Simulation summary

Ga3AlO6 [Cm], -0.5% biaxial strain in the (100) plane | GFN1-xTB (tight binding) | elastic strain energy: 0.298 meV/atom | average in-plane stress (tensile positive): -0.865 GPa
manganese aluminum boride MAB phase, +1% uniaxial deformation along [100] | PBE | volume: 9 Å³ per atom; vs expt.: unstrained Mn2AlB2 (Cmmm): volume = 9.35 Å³/atom (diffraction)